Simulation summary

According to LDA, PbCdSeTe in R3m, no. 160 (under uniaxial strain of -3% in the [11-20] direction) has an average volume per atom of 26.5 Å³ per atom.
According to GGA-PBE, VSnSe4 in P3m1, no. 156 has a magnetic moment per atom of 0.19 μB/atom.
According to PET-MAD-S 1.6 (machine-learned potential), SnSi2C3 in Imm2, no. 44 has a ΘD (elastic) of 785.8 K.
At the r2SCAN+rVV10 level, TaW2MoS8 in Pmm2, no. 25 (under uniaxial strain of -2% in the [100] direction) shows a density of electronic states g(E) within roughly 0.4 eV on either side of the Fermi level of 0.250 states/eV per atom, a total energy per atom referenced to zero strain of 5.477 meV atom⁻¹ and a σ (uniaxial, tension positive) of -4.775 GPa.
When unstrained Se (trigonal, P3121) is measured, the highest zone-centre phonon is 233 cm⁻¹ (vibrational spectroscopy). At the PBE+D3(BJ) level, selenium (Se) in P3_121, no. 152 ((0001)-plane biaxial strain: +2%, cell clamped out of plane) (remark: without LO-TO splitting) shows a highest-frequency Γ mode without LO–TO splitting of 204 cm^-1.
According to WC, TiCoCu2 in Pmmm, no. 47 has a density of electronic states g(E) within roughly 0.2 eV on either side of the Fermi level of 0.626 states/eV per atom, a mean Fermi speed of 3.135 10⁵ m/s, a spin polarisation of the electronic states near the Fermi level of -20.15 % and a maximum local spin moment of 0.597 μ_B.
According to PET-OMat-S (machine-learned potential), VHfCN in R3m, no. 160 has an average volume per atom of 10.6 Å³ per atom.
As measured, NbC (Fm-3m) has a volume of 11.16 Å³/atom (diffraction). At the rSCAN level, rock salt niobium monocarbide in Fm-3m, no. 225 shows an average volume per atom of 11.2 Å³ per atom.
At the GGA-PBE level, Sn2HfSiO8 in C2, no. 5 shows an average distance from the Hf site to its 4 nearest neighbors of 1.946 Å.
According to rSCAN, Al5P2As3 in Imm2, no. 44 (remark: doubtful: it includes the strain energy of another functional's geometry) has a formation energy per atom of -0.69 eV atom⁻¹.
According to GGA-PBEsol, Sc2In3Ga3O12 in R3, no. 146 (remark: doubtful) has a hole effective mass (harmonic mean over directions) of 2.916 m_e.
At the GGA-PBE level, TiHfCN in R-3m, no. 166 (under uniaxial strain of -2% in the [11-20] direction) shows a calculated VBM–CBM gap of 0.00 eV.
According to MACE-MPA-0 (machine-learned potential), Co2HfSi2 in I4/mmm, no. 139 (under biaxial strain of -1.5% in the (001) plane) has a total energy per atom referenced to zero strain of 4.999 meV atom⁻¹ and a mean in-plane normal stress in the tension-positive convention of -4.059 GPa.
According to LDA, Sb8Se3Te in P3m1, no. 156 has an average volume per atom of 28.0 Å³ per atom.
According to TPSS, cubic Ba2BiTaO6 (remark: doubtful: it includes the strain energy of another functional's geometry) has a total energy with respect to the C2/m structure of 13.81 meV atom⁻¹.
At the GGA-PBE level, CoPtPd2Si4 in Pm, no. 6 shows a density of electronic states g(E) within roughly 0.2 eV on either side of the Fermi level of 0.242 states/eV per atom.
At the r²SCAN level, RbLiCuBr4 in I-4m2, no. 119 shows a density of electronic states g(E) within roughly 0.2 eV on either side of the Fermi level of 0.381 states/eV per atom.
At the PBE+D3(BJ) level, Nb2Mo2S5Se3 in P3m1 (+2.4% biaxial strain in the (0001) plane) shows a total energy per atom referenced to zero strain of 14.77 meV atom⁻¹ and a mean in-plane normal stress in the tension-positive convention of 5.239 GPa.
According to MACE-MPA-0 (machine-learned potential), Hf2GeSiO8 in I-4, no. 82 has a C44 of 76.52 GPa, a ν_VRH of 0.311, a longitudinal sound speed in the polycrystalline material of 6.669 km/s, a shear sound speed (polycrystalline) of 3.493 km/s and a ΘD (elastic) of 535.5 K.
According to vdW-DF, HfZrN2 in P4/mmm, no. 123 has a density of electronic states g(E) within roughly 0.2 eV on either side of the Fermi level of 0.333 states/eV per atom, a mean Fermi speed of 9.551 10⁵ m/s, a Voigt–Reuss–Hill shear modulus of 139.2 GPa, an aggregate Young's modulus Y (VRH) of 348.8 GPa, a C11 of 413.2 GPa and a C12 of 188.3 GPa.
At the GGA-PBE level, BiSbS3 in C2, no. 5 shows a cell parameter a of 10.38 Å, a cell length b of 8.233 Å, a c-axis length of 6.973 Å, a calculated density of 4.912 g/cc, an average nearest-neighbor distance ⟨dNN⟩ of 2.537 Å and a β (conventional cell) of 104.3 deg.
According to LDA, HfZrTiTe6 in P3m1, no. 156 (remark: doubtful: it includes the strain energy of another functional's geometry) has a formation energy per atom of -0.81 eV atom⁻¹.
According to GGA-PBEsol, AgCuPdAl in F-43m, no. 216 has a frequency of the lowest Γ-point optical mode (negative values denote imaginary frequencies) of 134.3 cm^-1.
According to rVV10, PbSi2CGe2 in P3m1 (-1.6% biaxial strain in the (0001) plane) (remark: doubtful) has a total energy per atom referenced to zero strain of 4.567 meV atom⁻¹.
According to MACE-MPA-0 (machine-learned potential), Zr2SiGe in Pmmm, no. 47 has an average volume per atom of 18.7 Å³ per atom.
At the LDA level, Bi2Te3 in R-3m (+1.5% biaxial strain in the (0001) plane) shows a total energy per atom referenced to zero strain of 3.132 meV atom⁻¹ and a mean in-plane normal stress in the tension-positive convention of 0.993 GPa.
According to LDA, Ni2GaAs in Pmn2_1, no. 31 (+2% strain along [010], no Poisson relaxation) has a density of electronic states g(E) within roughly 0.2 eV on either side of the Fermi level of 0.405 states/eV per atom.
According to LDA, BaCa2Bi2 in P-3m1, no. 164 has an average volume per atom of 38.1 Å³ per atom.
At the HSE06@PBE level, SnSiO4 in P2_1/c, no. 14 (under uniaxial strain of -1% in the [100] direction) shows a calculated min. direct gap of 4.038 eV.
According to GGA-PBEsol, CoNi3Ge4 in Pm (-3.6% biaxial strain in the (001) plane) has a density of electronic states g(E) within roughly 0.2 eV on either side of the Fermi level of 0.338 states/eV per atom, a total energy per atom referenced to zero strain of 27.79 meV atom⁻¹ and a mean in-plane normal stress in the tension-positive convention of -9.693 GPa.
According to GGA-PBEsol, Sc4YN5 in I4/mmm, no. 139 has an average volume per atom of 11.9 Å³ per atom.
According to AM05, cubic BZO in Pm-3m, no. 221 (under biaxial strain of +4.5% in the (001) plane) has a total energy per atom referenced to zero strain of 56.01 meV atom⁻¹ and a mean in-plane normal stress in the tension-positive convention of 12.40 GPa.